DFT results

When CuSO4 (Pnma) is measured, the volume is 11.27 Å³/atom (100 K, diffraction).
Q: What does vdW-DF2 give for CuSO4 (space group Pnma)?
A: The V/N is 12 Å³ per atom.

Task: estimate the PBE0 result for CaC2-type C2Lu.
Answer: V/N 13 Å³ per atom

When FeTe2 (Pnnm) is measured, the volume is 21.44 Å³/atom (diffraction).
Q: What does r²SCAN+D4 give for marcasite FeTe2?
A: The V/N is 21 Å³ per atom.

Measurements on Sb2Te3 (R-3m) find a volume of 31.97 Å³/atom (302 K, diffraction).
Q: What does r²SCAN0 give for rhombohedral Sb2Te3?
A: The V/N is 34 Å³ per atom.

Experiment gives K3B6O10Br (R3m) a volume of 13.08 Å³/atom (293 K, diffraction).
Q: What does r²SCAN give for K3B6O10Br (space group R3m)?
A: The V/N is 13 Å³ per atom.

Measurements on H2Y (Fm-3m) find a volume of 11.71 Å³/atom (diffraction).
Task: estimate the revPBE result for delta-H2Y.
Answer: V/N 12 Å³ per atom

As measured, CdP4 (P21/c) has a volume of 20.67 Å³/atom (diffraction).
Task: estimate the revPBE result for CdP4 (space group P21/c, #14).
Answer: V/N 22 Å³ per atom

When O2Te (P41212) is measured, the volume is 14.66 Å³/atom (diffraction).
Q: What does BEEF-vdW give for paratellurite (O2Te)?
A: The V/N is 16 Å³ per atom.

Experimentally, Fe (Im-3m) has a volume of 11.76 Å³/atom (298 K, diffraction).
Task: estimate the HSEsol result for bcc Fe (space group Im-3m).
Answer: V/N 12 Å³ per atom

Task: estimate the PBE result for Au2Lu (space group I4/mmm, #139).
Answer: V/N 20 Å³ per atom

Q: What does PBE give for Heusler GeMnRh2 (space group Fm-3m, #225)?
A: The V/N is 14 Å³ per atom.

Experiment gives KMo3O9 (C2/m) a volume of 13.59 Å³/atom (diffraction).
Task: estimate the vdW-DF3-opt2 result for red bronze KMo3O9.
Answer: V/N 13 Å³ per atom